Calculations on Tm5Al2Sb [Fmmm] with DFT (r2SCAN) (remark: 4f levels left out) yield a computed band gap of 0.00 eV.

Calculations on Na2LiScO2(N3)2 [Cm] with r²SCANh yield a computed band gap of 4.74 eV.

With DD-r²SCANH with spin-orbit coupling, we obtain for Na2SrAl4Si4O16 [Iba2] a computed band gap of 9.13 eV.

Calculations on Zr4SiTe2 [I4/mcm] with DFT (PBE) yield a computed band gap of 0.00 eV.

Calculations on LiPbOBr [Pnma] with hybrid DFT (HSE06) yield a computed band gap of 3.36 eV.

With r²SCAN+rVV10, we obtain for RbMnSbSe3 [Cmc2_1] a computed band gap of 0.85 eV.

With DFT (r2SCAN), we obtain for La2Ir2Pt2P3 [I-4m2] a computed band gap of 0.00 eV.

Calculations on Tl2PbO2 [Pnma] with r²SCAN+rVV10 yield a computed band gap of 0.64 eV.

Calculations on RbLaF4 [I4_1/amd] with hybrid DFT (HSE06) yield a computed band gap of 9.02 eV.

Calculations on ordered Cs0.8K0.2F [R-3m] with hybrid DFT (HSE06) yield a computed band gap of 7.32 eV.

With hybrid DFT (HSE06), we obtain for RbGeBr3 [R3m] a computed band gap of 1.26 eV. In the lab, RbGeBr3 (perovskite) shows a band gap of 2.74 eV.

With DFT (r2SCAN), we obtain for CuFeO2 [I-42d] a computed band gap of 0.48 eV. Measurements on CuFeO2 (R-3m) find an optical gap of 1.47 eV (at an unstated temperature).